Computed values

We ran PBE0+SOC on the cadmium scandium bismuth oxide Cd<sub>2</sub>ScBiO<sub>6</sub> in #146 and found that its calculated smallest direct gap is 3.507 eV, its shear modulus (Hill average) is 70.21 GPa, its Young's modulus (Hill average) is 183.3 GPa, its elastic constant C11 is 282.5 GPa, its elastic constant C12 is 136.8 GPa and its elastic constant C13 is 103.0 GPa.
When AgCu<sub>2</sub>PS<sub>4</sub> in #31 (ε_[010] = +2.4%, uniaxial) is calculated with r²SCANh, the calculated smallest direct gap is 2.340 eV.
We ran HSE06 on the lanthanum bismuth aluminum oxide LaBiAl<sub>2</sub>O<sub>6</sub> in #44 (ε_[100] = -1.5%, uniaxial) and found that its calculated smallest direct gap is 4.938 eV, its energy relative to the unstrained cell is 2.447 meV/atom and its uniaxial stress, positive in tension is -4.863 GPa.
We ran r2SCAN on antiferrodistortive SrTiO<sub>3</sub> (ε_[100] = +1%, uniaxial) and found that its calculated smallest direct gap is 2.253 eV. In the lab, unstrained SrTiO3 (perovskite, I4/mcm) shows a band gap of 3.26 eV (single crystal, 3 K, optical absorption).
We ran r²SCAN50 on the niobium cobalt silicide NbCoSi in #216 (+4.5% [111] uniaxial strain, lateral dimensions fixed) and found that its calculated smallest direct gap is 3.600 eV.
When ordered Ga<sub>0.4</sub>Al<sub>0.6</sub>As<sub>0.4</sub>Sb<sub>0.6</sub> in #160 (under 1.5 GPa pressure) is calculated with HSE12s, the calculated smallest direct gap is 1.171 eV.
We ran DSH on CsNaS in R-3m and found that its calculated smallest direct gap is 4.465 eV.
When Bi3S3O2 in I4/mmm (-3% uniaxial strain along [100]) is calculated with rMS-RPBEl (remark: doubtful: the gap is so narrow that the bands may be crossed or inverted), the calculated smallest direct gap is 0.239 eV.